First-principles data

* ordered Hg0.5Zn0.5S in P63mc, hexagonal: MACE-MPA-0+D3(BJ) (machine-learned potential) (remark: without LO-TO splitting) top optical phonon 323 cm-1
* NaPb in P4/mmm, tetragonal: DFT-PBEsol (remark: without LO-TO splitting) top optical phonon 168 cm-1
* Ga2TeS in P-6m2, +0.75% biaxial strain in the (0001) plane: PBE+D3(BJ) (remark: without LO-TO splitting) top optical phonon 302 cm-1
* titanium dioxide in P3221, trigonal, (0001) biaxial strain, ε = +0.8%: Buckingham (force field) (remark: without LO-TO splitting) top optical phonon 917 cm-1; vs experimental value: unstrained TiO2 (rutile, P42/mnm): highest zone-centre phonon 826 cm⁻¹ (Raman-active B2g mode)
* ScSbSe2Te, sheet, +0.5% biaxial strain in its plane: DFT-PBE (remark: without LO-TO splitting) top optical phonon 248 cm-1
* ordered ZnS0.5Se0.5 in R3m, rhombohedral: DFT-PBEsol (remark: without LO-TO splitting) top optical phonon 301 cm-1
* potassium magnesium fluoride fluoroperovskite: DFT-PBE (remark: without LO-TO splitting) top optical phonon 425 cm-1; vs experimental value: highest zone-centre phonon 457 cm⁻¹ (at room temperature, by far-infrared reflectivity, on a single crystal)
* CsLi6BiO6 in R-3m, rhombohedral: MACE-MPA-0 (machine-learned potential) (remark: without LO-TO splitting) top optical phonon 551 cm-1